As measured, AlN (F-43m) has a highest zone-centre phonon of 646 cm⁻¹ (film, infrared spectroscopic ellipsometry). With GGA-PBE, we obtain for wurtzite AlN in P63mc (remark: without LO-TO splitting) an ω_max(Γ) of 706 cm^-1. With PBE+D3(BJ), we obtain for rhombohedral ordered GaTe0.5Se0.5 in R3m, #160 (remark: without LO-TO splitting) an ω_max(Γ) of 288 cm^-1. With CHGNet 0.3.0 (machine-learned potential), we obtain for tetragonal strontium calcium tin oxide (SrCaSn2O6) in P4/mmm, #123 (remark: without LO-TO splitting) an ω_max(Γ) of 743 cm^-1. With GGA-PBEsol, we obtain for tetragonal Cr2Bi intermetallic in I4/mmm, #139 (remark: doubtful; without LO-TO splitting) an ω_max(Γ) of 300 cm^-1. Calculations on rhombohedral ordered Ba0.5Sr0.5O in R-3m, #166 (applied [0001]–[11-20] shear of +1.5%) with rigid-ion Morse (force field) (remark: without LO-TO splitting) yield an ω_max(Γ) of 438 cm^-1. Calculations on cubic TiNF in F-43m, #216 with GGA-PBE (remark: without LO-TO splitting) yield an ω_max(Γ) of 513 cm^-1. With PET-OMat-S (machine-learned potential), we obtain for trigonal sodium potassium niobium selenide (NaKNbSe2) in P3m1, #156 (remark: without LO-TO splitting) an ω_max(Γ) of 250 cm^-1. With GGA-PBEsol, we obtain for CaF2-type CoSi2 (biaxially strained by +1.6% in the (001) plane, cell otherwise fixed) (remark: without LO-TO splitting) an ω_max(Γ) of 330 cm^-1. Calculations on hexagonal chromium manganese germanide (Cr3Mn3Ge2) in P-6m2, #187 with MACE-MPA-0 (machine-learned potential) (remark: without LO-TO splitting) yield an ω_max(Γ) of 260 cm^-1. Calculations on a 2D sheet of gallium telluride (GaTe) with GGA-PBE (remark: without LO-TO splitting) yield an ω_max(Γ) of 276 cm^-1. Calculations on orthorhombic hafnium titanium niobium silicide (HfTi2NbSi4) in Pmmm, #47 with GGA-PBE (remark: without LO-TO splitting) yield an ω_max(Γ) of 373 cm^-1. Calculations on MgFeTe2 in P3m1 with PET-OMat-S (machine-learned potential) (remark: without LO-TO splitting) yield an ω_max(Γ) of 268 cm^-1.